DFT (PBEsol) run on hexagonal MgCo6Ge6 (magnesium cobalt germanide) [P6/mmm, No. 191], -0.5% biaxial strain in the (10-10) plane finished: atomic volume = 12.6 Å³ per atom [observed: unstrained MgCo6Ge6 (P6/mmm): volume = 13.27 Å³/atom (diffraction)]
r²SCAN+SOC run on rhombohedral SrSc2NbO6 (strontium scandium niobium oxide) [R32, No. 155], at 6 GPa finished: atomic volume = 12.2 Å³ per atom
EAM (force field) run on W4Mo3 [Fmm2], -2% uniaxial strain along [010] finished: atomic volume = 15.7 Å³ per atom
DFT (PBEsol) run on monoclinic ordered Cd0.25Zn0.75Se0.75Te0.25 [Cm, No. 8], -2.4% uniaxial strain along [010] finished: atomic volume = 24.9 Å³ per atom
PET-OMat-S (machine-learned potential) run on orthorhombic intermetallic IrCo4Al7 [Pmmm, No. 47], +1% biaxial strain in the (001) plane finished: atomic volume = 15.1 Å³ per atom
DFT (PBEsol) run on monoclinic CuGaW2O8 (copper gallium tungsten oxide) [C2/c, No. 15], -2% biaxial strain in the (100) plane finished: atomic volume = 10.5 Å³ per atom
DFT (r2SCAN) run on orthorhombic Nb3CN2 [Amm2, No. 38] finished: atomic volume = 11.7 Å³ per atom
DFT (PBEsol) run on LuNbO4 [P-4m2] finished: atomic volume = 10.8 Å³ per atom